{"compound": "SrLi₂GeS₂Se₂", "space_group": "C2", "method": "HSE06 hybrid DFT", "conduction-band effective mass [m0]": 0.40}
{"compound": "Hf₂N₂Se", "space_group": "Immm", "system": "using the Hf₂N₂S cell parameters", "method": "DSH", "theoretical Eg^dir [eV]": 3.057}
{"compound": "Cs₄AuCuAs₂", "space_group": "C2/m", "system": "-1.5% strain applied along the [100] axis", "method": "r2SCAN meta-GGA", "average volume per atom [Å³ per atom]": 35.8}
{"compound": "MgYNiCu", "space_group": "F4̄3m", "method": "SCAN", "formation energy from the elements [eV/atom]": -0.24}
{"compound": "RbMg₄Sb₃", "space_group": "R3̄m", "method": "GW (G0W0 from HSE06)", "theoretical band-gap energy [eV]": 1.55}
{"compound": "SnGe₃C₂", "space_group": "Cm", "system": "pressure: 8 GPa", "method": "r2SCAN meta-GGA", "lowest optical-branch frequency at the BZ center (negative for an imaginary mode) [cm^-1]": 75.61}
{"compound": "BiScO₃", "space_group": "R3c", "method": "r2SCAN meta-GGA", "theoretical band-gap energy [eV]": 3.55}
{"compound": "high-temperature tetragonal NbPO₅", "method": "r2SCAN meta-GGA", "average volume per atom [Å³ per atom]": 12.1, "measured": "NbPO5 (P4/n): volume 11.97 Å³/atom (298 K, diffraction)"}
{"compound": "Li₂ThSnSe₄", "space_group": "P2/m", "method": "r2SCAN meta-GGA", "lowest optical-branch frequency at the BZ center (negative for an imaginary mode) [cm^-1]": 21.05}
{"compound": "MgZnO2", "space_group": "P-6m2", "system": "+2.4% uniaxial strain along [1-100]", "method": "PET-MAD-S 1.6 (machine-learned potential)", "lattice thermal conductivity at room temperature, averaged over x, y and z [W m-1 K-1]": 27.89, "κ_lat ⊥ c at room temperature [W m-1 K-1]": 24.03, "κph ∥ c at room temperature [W m-1 K-1]": 35.61, "lattice thermal conductivity (κxx + κyy + κzz)/3 at room temperature with one isotope per element [W m-1 K-1]": 29.05}
{"compound": "Fe₃RuGa₁₂", "space_group": "Amm2", "method": "DFT (PBEsol)", "remark": "doubtful: the gap is so narrow that the bands may be inverted", "conduction-band effective mass [m0]": 0.88}
{"compound": "MnPd₅", "space_group": "P6̄2m", "system": "+6.75% shear, axes [11̄00] and [112̄0]", "method": "PBEsol+DMFT", "remark": "not the ground state", "largest paramagnetic-state d-shell local moment at long times [μB]": 4.134, "largest instantaneous d-shell magnetic moment [μB]": 4.208}